When La3Ti2N3O4 (space group I-4m2) (-3% biaxial strain in the (001) plane) is calculated with DFT-PBEsol, the cell volume per atom is 12.6 Å^3/atom.

We ran HSEsol on a 2D form of GeBi2Te4 (remark: doubtful) and found that its EA is 4.84 eV.

When a 2D form of ZrPtS3Se is calculated with HSE03, the theoretical minimum vertical band gap is 1.926 eV.

When epsilon-titanium dihydride is calculated with rev-vdW-DF2, the enthalpy of formation is -0.53 eV atom⁻¹. As measured, it has a formation enthalpy of -144.3 kJ/mol (298.15 K).

We ran DFT-PBE on half-Heusler YAuSn and found that its crystal density is 8.792 g/cm3, its ⟨d_NN⟩ is 2.917 angstrom, its cell parameter a is 6.736 angstrom and its mean distance d_avg of the 4 nearest atoms from the Y site is 2.917 angstrom.

When W3MoSe8 (space group Imm2) (-1% biaxial strain in the (010) plane) is calculated with PBE+D3(BJ), the maximum first-shell W–neighbour separation r_max is 2.530 angstrom and the ε_zz (z normal to the (010) plane) is 0.405 %.

We ran DFT-r2SCAN on A15 Ta3Si (space group Pm-3n) and found that its cell volume per atom is 16.6 Å^3/atom.

We ran DFT-r2SCAN on SiGe (space group Pmma) (remark: without LO-TO splitting) and found that its highest Γ-point phonon frequency is 487 cm^-1. Experiment gives Si0.5Ge0.5 (diamond-type random alloy, Fd-3m) a highest zone-centre phonon of 490 cm⁻¹ (film, 300 K, Raman scattering).

We ran PBE+D3(BJ) on monoclinic indium(II) selenide (+3.6% biaxial strain in the (001) plane, other dimensions held) (remark: without LO-TO splitting) and found that its highest Γ-point phonon frequency is 188 cm^-1. Measurements on unstrained InSe (gamma (layered), R3m) find a highest zone-centre phonon of 227 cm⁻¹ (Raman).

When Li2MgMnF7 (space group Ima2) is calculated with PBE+U, the cell parameter a is 10.49 angstrom, the b lattice parameter is 6.992 angstrom and the c is 7.385 angstrom.

When Ru2PtNiSi4 (space group Pm) is calculated with DFT-r2SCAN, the enthalpy of formation is -0.63 eV atom⁻¹.

When PbO (lead monoxide) (space group Cmce) is calculated with r²SCAN+rVV10 (remark: doubtful), the cell volume per atom is 18.1 Å^3/atom. When PbO (P4/nmm) is measured, the volume is 19.83 Å³/atom (295 K, diffraction).